## Ag2Te2Se in C2/m, #12
DFT-r2SCAN results
remark: doubtful: it includes the strain energy of another functional's geometry
energy of formation: 0.00 eV/atom

## honeycomb IrLi2O3
r2SCAN+D3(BJ)-ATM results
calculated widest gap near the Fermi level: 1.630 eV
calculated gap between filled and empty levels: 0.477 eV
experiment: band gap = 0.34 eV (optical conductivity onset)

## Zr2Hf2S7Te in Pm, #6
SG4 results
density of states within about 0.4 eV of the Fermi level: 0.154 states/eV per atom

## NiFe2W in I-4m2, #119, (100)-oriented surface, 3.6 Å film
optB86b-vdW results
calculated band gap: 0.00 eV

## La5As4Bi in I4/mmm, (110) surface, 6.2 Å film
HSE12s results
electron affinity: 3.64 eV

## Ag7Pd5 in C2/m, #12
DFT-r2SCAN results
density of states within about 0.4 eV of the Fermi level: 0.393 states/eV per atom

## Sn4Pt2Mn in R-3m, #166, (10-11)-oriented surface, 11.1 Å film
PET-OMat-S (machine-learned potential) results
surface energy: 0.69 J/m2

## Al4Se5S in Cm, #8
HSE06+D3(BJ) results
mean electron mass: 0.48 m_e

## TaLa2KO6 in R3, #146, Mo substituting for Ta, 1 in 4
DFT-PBEsol results
substitution energy: 3.90 eV

## IrNi3 in P4/mmm
r2SCAN+rVV10 results
density of states within about 0.2 eV of the Fermi level: 1.233 states/eV per atom
mean Fermi velocity: 2.943 10⁵ m/s
spin polarisation near the Fermi level: -45.95 %
largest spin moment on one atom: 0.821 μB

## Al2Zn4Ca in I4/mmm, #139
DFT-HSE06 results
density of states within about 0.4 eV of the Fermi level: 0.357 states/eV per atom

## Ag5MgCa in I-4m2, #119, (100)-oriented surface, 10.6 Å film
DFT-r2SCAN results
remark: doubtful
density of states within about 0.2 eV of the Fermi level: 0.369 states/eV per atom

## 2H-MoS2 in P6_3/mmc, #194, Hf substituting for Mo, 25% Hf
rVV10 results
calculated gap between filled and empty levels: 0.000 eV

## Hf2TiTe6 in C2/m, sheet, 1 layer
optB88-vdW results
calculated band gap: 0.00 eV

## GaInAsSb in P-4m2, #115, Sn substituting for As (next to 4 Ga), 1 in 8
DFT-PBEsol results
substitution energy: 0.70 eV

## Zn5S2Se3 in Cm, #8, Cu substituting for Zn (site 3 of 3), 1 in 15
DFT-HSE06 results
remark: doubtful: the run may have ended in a false, metastable or unconverged electronic or spin state
calculated widest gap near the Fermi level: 1.971 eV
calculated gap between filled and empty levels: 0.000 eV
net spin moment of the cell: 0.500 μB
largest spin moment on one atom: 0.154 μB
experiment: ZnS0.4Se0.6 (alloy, F-43m): band gap = 2.83 eV (film, optical transmittance)